DFT-PBE run on simple cubic Si finished: elastic constant C44 = 12.45 GPa, Poisson's ratio (Hill average) = 0.373; vs observed: Si (phase not stated): Poisson's ratio = 0.22 (isotropic average)
DFT-PBE run on ZB GaAs finished: shear modulus (Hill average) = 40.52 GPa, Young's modulus (Hill average) = 99.57 GPa, elastic constant C11 = 99.58 GPa, elastic constant C12 = 41.97 GPa, elastic constant C44 = 50.92 GPa; vs observed: shear modulus = 46.6 GPa, Young's modulus = 117 GPa, C11 = 118.1 GPa, C12 = 53.8 GPa (cubic, single crystal), C44 = 59.5 GPa (298 K)
DFT-PBE run on VHfCN [#123], (001) biaxial strain, ε = -2% finished: strain normal to the (001) plane = 0.650 %
DFT-PBEsol run on Zr2InC MAX phase, (0001) biaxial strain, ε = +2% finished: volume = 18.5 Å³/atom
PBE+U run on silver cobalt zirconium fluoride AgCoZr2F11 [#2] finished: lattice constant a = 5.790 Å, lattice constant b = 5.836 Å, lattice constant c = 7.856 Å
AM05 run on Zr2P2ClBr, two-dimensional (2D) nanosheet, -2% in-plane biaxial strain finished: energy relative to the unstrained cell = 0.107 meV/atom, mean in-plane stress, positive in tension = -0.094 N/m
DFT-PBEsol run on lead strontium titanium oxide PbSrTi2O6 [#225] finished: energy of formation = -2.83 eV/atom
SevenNet-0 (machine-learned potential) run on CrFeO3 [R3c] finished: shear modulus (Hill average) = 65.18 GPa, Young's modulus (Hill average) = 170.9 GPa, elastic constant C11 = 238.8 GPa, elastic constant C12 = 115.2 GPa, elastic constant C13 = 105.8 GPa, elastic constant C33 = 226.9 GPa
optB88-vdW run on zirconium tantalum titanium silicide ZrTaTi2Si4 [#65], (001) biaxial strain, ε = -1.5% finished: density of states within about 0.2 eV of the Fermi level = 0.549 states/eV per atom
PET-OMAD-S (machine-learned potential) run on lead bismuth telluride PbBi2Te4 [#119] (remark: without LO-TO splitting) finished: top optical phonon = 113 cm-1
DFT-PBEsol run on SiMoN2 [#166] finished: volume = 8.8 Å³/atom
DFT-PBEsol run on InGa3N2As2 [Pm], +1% uniaxial strain along [010], other dimensions held finished: density of states within about 0.2 eV of the Fermi level = 0.128 states/eV per atom